r2SCAN+rVV10 run on α-GeSe finished: interlayer sliding barrier = 6.22 meV Å⁻², interlayer slip barrier (harder-to-shear interface if there are two) = 6.22 meV Å⁻²
r2SCAN+rVV10 run on rock-salt MgS (Fm-3m) finished: mass density = 2.68 g/cc, formation energy with respect to competing phases = -846 meV per atom, cohesive energy per atom = 4.15 eV per atom; vs observed: density 2.68 g/cm³ (cubic, 298 K), cohesive energy 739 kJ/mol (heats of formation)
r2SCAN+rVV10 run on Pd6TeO8 (Fm-3m) finished: formation enthalpy = -0.62 eV per atom
HSE06 hybrid DFT run on Ac2Si2O7 (Pnma) finished: calculated band gap = 6.33 eV
r2SCAN meta-GGA run on VF3 (Cmcm) finished: formation enthalpy = -3.28 eV per atom; vs observed: VF3 (R-3c): formation enthalpy -1263 kJ/mol (quoted experimental enthalpy)
r2SCAN's bands fitted to HSE06's (with spin-orbit coupling) run on AgCuB2Se4 (I-4), temperature: 900, bands: hse06, carriers: electrons, doping: 19 finished: bandgap of the input band structure (HSE06 with SOC) = 2.58 eV
r2SCAN meta-GGA run on Pd5Cu2In2 (P4/mmm) finished: elastic shear modulus = 48 GPa, Young's modulus E = 131 GPa
r2SCAN+rVV10 run on TlBaGaTe5 (I4/mcm) finished: formation enthalpy = -0.74 eV per atom
r2SCAN meta-GGA run on Ni3InGa2 (P-6m2) finished: magnetic moment = 0.00 μ_B/atom
r2SCAN+rVV10 run on NdOF (P-62m) (remark: 4f moments left out) finished: magnetic moment = 0.00 μ_B/atom
anisotropic Eliashberg theory in r2SCAN run on MoTc4Si3 (C2/m) finished: r2SCAN superconducting critical temperature from the anisotropic Eliashberg equations with any spin–orbit coupling (SOC) correction applied = 13.8 K
r2SCAN meta-GGA run on Cu3ScS4 (I-42m), (102) slab finished: vacuum work function = 6.09 eV
HSE06 hybrid DFT run on K2CdBr2Cl2 (Ama2) finished: calculated band gap = 4.96 eV
r2SCAN meta-GGA run on La2RuIrB2 (P2_1) finished: minimum over directions of the r2SCAN phonon-limited resistivity ρ at 300 K = 93.10 μΩ-cm, ρ_max/ρ_min over crystal directions in r2SCAN = 2.33, phonon contribution to the resistivity at 77 K (Ziman formula, r2SCAN meta-GGA) = 21.66 μΩ-cm, r2SCAN relative temperature coefficient of the electron-phonon resistivity, d(ln ρ)/dT, at 300 K = 0.373 % per K, Drude relaxation time at 300 K (r2SCAN) = 7.6 fs, r2SCAN plasma frequency = 2.35 eV
HSE06 hybrid DFT run on La6AgIn3Te14 (P3) finished: calculated direct band gap = 0.95 eV
HSE06+D3 run on (NH3OH)N5·2H2O (P2_1/c) finished: magnetic moment = 0.00 μ_B/atom